Calculations on V(La)⁰ (5-fold site) in La₃Pt₂ (R-3) (supercell of 30 atoms, under lanthanum-rich conditions) with optB88-vdW (remark: doubtful: it includes the strain energy of another functional's geometry) yield a formation energy of 0.85 eV. Calculations on the (110) facet of Fr₂NbBr₆ (Fm-3m) (3.8 Å slab) with DFT-r2SCAN yield a mean distance to the nearest neighbour of 2.830 Å, a distance between the film's outermost nuclei of 3.676 Å and a shortest distance between two atoms of 2.587 Å. With WC, we obtain for Li(Ti)⁰ in 3R-lithium titanium disulfide (R-3m) (52-atom supercell, elemental reference states) (remark: doubtful: it includes the strain energy of another functional's geometry) a formation energy of 0.86 eV. Calculations on W(Sc) in Sc₃RuGa₃Ge₂ (P31m) (sublattice concentration 1/9) with DFT-HSE06 yield a density of states within about 0.4 eV of the Fermi level of 0.204 states/eV per atom. With DFT-r2SCAN, we obtain for Mn(Fe) (site 2 of 2) in angelellite (Fe₄As₂O₁₁) (P-1) (sublattice concentration 1/8) (remark: not the ground state) a substitution energy of -1.26 eV. Calculations on BaMg₂Ag₄Zn (R-3m) with DFT-PBEsol yield a volume of 21.9 Å³ per atom. Calculations on a neutral Ga-on-Ru antisite in Mg2RuGa3 (R-3m) (24-atom cell, from the pure elements) with DFT-PBEsol yield a formation energy of 1.88 eV. Calculations on a (001) slab of Ir₂RhAl₈ (thickness: approx. 11 Å, indexing: ordered cell) with DFT-PBEsol yield a work function of 4.67 eV. With MS1, we obtain for ordered W₀.₅Mo₀.₅Te₂ (Cmm2) a hole mass (harmonic mean over directions) of 0.697 m_e. Calculations on C(O) in Sc₅O₂ (C2/c) (25% C doping) with DFT-r2SCAN yield a lattice constant a of 14.38 Å, a lattice constant b of 5.555 Å, a lattice constant c of 6.187 Å, a mean distance from the doped site to its 6 nearest neighbours of 2.275 Å and a change in volume per atom of 1.962 %. Calculations on the (100) facet of Ca₃Ir₂B (C2/c) (13.4 Å slab) with DFT-PBEsol yield a surface energy of 1.17 J/m². Calculations on a sheet of SbAt3 (R-3) (1 layer) with HSE06+D3(BJ) yield an ionization potential of 6.24 eV. With mBEEF, we obtain for V(Hf)⁰ in ordered Hf₀.₅Ti₀.₅Te₂ (P-3m1) (calculated in a cell of 36 atoms) a density of states within about 0.4 eV of the Fermi level of 0.504 states/eV per atom. With DFT-HSE06, we obtain for CaNbGe (I4/mmm) a computed band gap of 0.00 eV. With r2SCAN+rVV10, we obtain for the (11-20) facet of PdTe (palladium monotelluride) (R3m) (5.5 Å slab) a work function of 5.01 eV. With DFT-PBEsol, we obtain for In4GaTe3Se2 (R-3m) a shear modulus (Hill average) of 19.55 GPa, a Young's modulus (Hill average) of 52.24 GPa, an elastic constant C11 of 79.02 GPa, an elastic constant C12 of 38.09 GPa, an elastic constant C13 of 42.65 GPa and an elastic constant C33 of 74.42 GPa. With DFT-PBEsol, we obtain for Pd(Co) in Ti₂Co₆B (Fm-3m) (sublattice concentration 1/24) a substitution energy of 0.18 eV. With DFT-PBEsol, we obtain for ordered Hf₀.₅Zr₀.₅Fe₂ (F-43m) a density of states within about 0.4 eV of the Fermi level of 0.916 states/eV per atom, a spin polarisation near the Fermi level of -14.61 % and a largest spin moment on one atom of 1.754 μB. Calculations on ordered MgGa₂Sn₀.₅Ge₀.₅N₄ (Amm2) with vdW-DF-cx (remark: doubtful: it includes the strain energy of another functional's geometry) yield a formation energy of -0.62 eV per atom. Calculations on Si(Pt) in FeSi-type PtAl (12.5% Si doping) with MS0 yield a density of states within about 0.4 eV of the Fermi level of 0.263 states/eV per atom. With r2SCAN+D3(BJ)-ATM+SOC, we obtain for V(Nb)⁰ (site 2 of 2) in ZrNb₅N₆ (R32) (calculated in a cell of 48 atoms) a density of states within about 0.4 eV of the Fermi level of 0.272 states/eV per atom. With DFT-r2SCAN, we obtain for MgSc7Rh2Ag6 (I4mm) a density of 6.574 g/cm³, a mean distance to the nearest neighbour of 2.864 Å, a mean distance from Sc to its 14 nearest neighbours of 3.105 Å and a mean distance from Mg to its 14 nearest neighbours of 3.048 Å. Calculations on MnPd₂Sn (Fm-3m) with r2SCAN+rVV10 yield a volume of 16.1 Å³ per atom. Experiment gives it a volume of 16.25 Å³/atom (diffraction). With GW (G0W0 from r2SCAN), we obtain for the (100) facet of RuPS (P2₁/c) (5.3 Å slab) a computed smallest direct gap of 0.455 eV.